| Crystal | Symmetry | Case | experimental value | Method | Remark | Result |
|---|---|---|---|---|---|---|
| Pb5SSe4 | I4/m, no. 87 | - | - | PET-OMat-S (machine-learned potential) | without LO-TO splitting | top zone-centre optical mode 157 cm^-1 |
| permingeatite (Cu3SbSe4) | - | - | volume = 22.59 Å³/atom (diffraction) | PBEsol | - | average volume per atom 22 Å3/atom |
| ramsdellite TiO2 | Pnma, no. 62 | - | volume = 11.43 Å³/atom (diffraction) | r²SCAN | - | average volume per atom 11 Å3/atom |
| CdMg2ZnS4 | P3m1, no. 156 | ordered, space group P3m1, 30% unlike pairs | - | LDA | doubtful: it includes the strain energy of another functional's geometry | relative energy vs. the P3m1 ordering with 20% heteroatomic pairs -0.076 meV per atom |
| In7P4As3 | R3m, no. 160 | ordered, space group R3m, 29% unlike pairs | - | HSE06 | - | calculated band gap 0.9 eV |
| CsAsS3 | Immm, no. 71 | - | - | PBEsol | - | formation energy -0.5 eV atom⁻¹ |
| TeP2O6F2 | P-3, no. 147 | under biaxial strain of +1% in the (0001) plane | - | r2SCAN+D3(BJ) | - | calculated band gap 4.2 eV |
| RbAg2TlSe2 | P-3m1, no. 164 | ordered, space group P-3m1, 62% unlike pairs | - | PET-MAD-S 1.6 (machine-learned potential) | - | relative energy vs. the P-3m1 ordering with 25% heteroatomic pairs 10.02 meV per atom |
| Cd3SnPb2As3Sb3 | Cm, no. 8 | - | - | PBEsol | - | average volume per atom 32 Å3/atom |
| In4PAsSb2 | Ama2, no. 40 | - | - | PET-OMAD-S (machine-learned potential) | - | isotropic aggregate VP 3.720 km s⁻¹; S-wave velocity of the polycrystalline material 1.984 km s⁻¹; ΘD (elastic) 211.2 K |
| Sc4Ru3Pd | Cmmm, no. 65 | - | - | PET-MAD-S 1.6 (machine-learned potential) | - | configurational energy (P4/mmm ordering taken as zero) -12.16 meV per atom |
| BaRa2Ga3Si3H3 | R3 | on the lattice of BaRa2Al3Si3H3 | - | HSE06 | - | calculated band gap 1.1 eV |
| Nb3TiSi2Sn2 | P-3m1, no. 164 | ordered, space group P-3m1, 20% unlike pairs | - | optB88-vdW | doubtful: it includes the strain energy of another functional's geometry | formation energy -0.2 eV atom⁻¹ |
| C10H6Te2 | P-1, no. 2 | under biaxial strain of -3.6% in the (001) plane | - | rVV10 | - | hole effective mass mh* harmonically averaged over directions 1.262 m_0; strain energy 3.410 meV per atom; avg. in-plane stress (+ = tension) -1.450 GPa |
| BeCN2 | I-42d, no. 122 | under biaxial strain of +1.5% in the (001) plane | - | HSE06 | - | calculated band gap 6.0 eV |
| C18H16N2O4 | P-1, no. 2 | under biaxial strain of -3% in the (100) plane | - | HSE06+D3 | - | calculated band gap 3.5 eV |
| NiAl3 | Pmmm | +1.6% biaxial strain in the (001) plane, other dimensions held | - | EAM (force field) | - | minimum optical phonon frequency ω_min at the Γ point (imaginary modes negative) 135.1 cm^-1 |
| TaNb6WC4 | P3m1, no. 156 | - | - | PBEsol | - | formation energy -0.5 eV atom⁻¹ |
| TiPt9Cu2 | P4/mmm, no. 123 | - | - | PBEsol | - | average volume per atom 14 Å3/atom |
| YScAu2Pb2 | P3m1, no. 156 | - | - | PBEsol | - | average volume per atom 23 Å3/atom |
| Pd2PtCo5 | Cmmm, no. 65 | - | - | PET-OMat-S (machine-learned potential) | - | bulk modulus B0 159 GPa |
| Fe2CoMn3 | P2/m | -1.5% biaxial strain in the (010) plane | - | optB86b-vdW | - | total magnetic moment per atom 0.0 Bohr magnetons per atom |
| Bi2S3 | R-3c, no. 167 | - | Bi2S3 (Pnma): smallest direct gap = 1.7 eV (electrodeposited film) | rMGGAC | - | calculated minimum direct band gap 1.872 eV |
| VNi | Pm-3m, no. 221 | - | - | HSE12 | without LO-TO splitting | top zone-centre optical mode 277 cm^-1 |